DFT results

| crystal | space group | functional | net magnetic moment μ [μ_B/atom] | experimental value |
|---|---|---|---|---|
| AgCo2O4 | C2/m | r2SCAN+U | 0.00 | - |
| CuSn3As5 | P1, no. 1 | r2SCAN+rVV10 | 0.00 | - |
| Fe6Be7 | R-3m, no. 166 | r2SCAN | 1.09 | - |
| ScHf3N5 | Cmcm, no. 63 | r2SCAN | 0.00 | - |
| BP3N6 | P1, no. 1 | r2SCAN | 0.00 | - |
| Li8CaMg7P8 | F-43m, no. 216 | r2SCANh | 0.00 | - |
| CoPt3 | P-6m2, no. 187 | r2SCAN | 0.81 | Co0.25Pt0.75 (Pm-3m): saturation moment per atom = 0.61 μB |
| TiRuO3 | R3c | r2SCAN+U | 0.00 | - |
| magnesium arsenide | P42/nmc, no. 137 | r2SCAN | 0.00 | - |
| BiSc2Se5 | C2/c, no. 15 | r2SCAN+rVV10 | 0.00 | - |
| gallium ferrite | Cm, no. 8 | r2SCAN+U | 0.00 | FeGaO3 (orthorhombic Pc2_1n, Pna21): saturation moment per atom = 0.09 μB (ceramic, 5 K, vibrating sample magnetometry) |
| CuPtS2 | C2/m | r2SCAN+rVV10 | 0.00 | - |
| CsLaGe | Pnma, no. 62 | r2SCAN | 0.00 | - |
| MnCoRhSb | F-43m, no. 216 | r2SCAN | 1.50 | MnCoRhSb (alloy, F-43m): saturation moment per atom = 1.375 μB (5 K, SQUID magnetometry) |
| PdTaBO6 | P-1, no. 2 | r2SCAN | 0.00 | - |
| La3Th9Sb13Te3 | R3 | r2SCAN+rVV10 | 0.00 | - |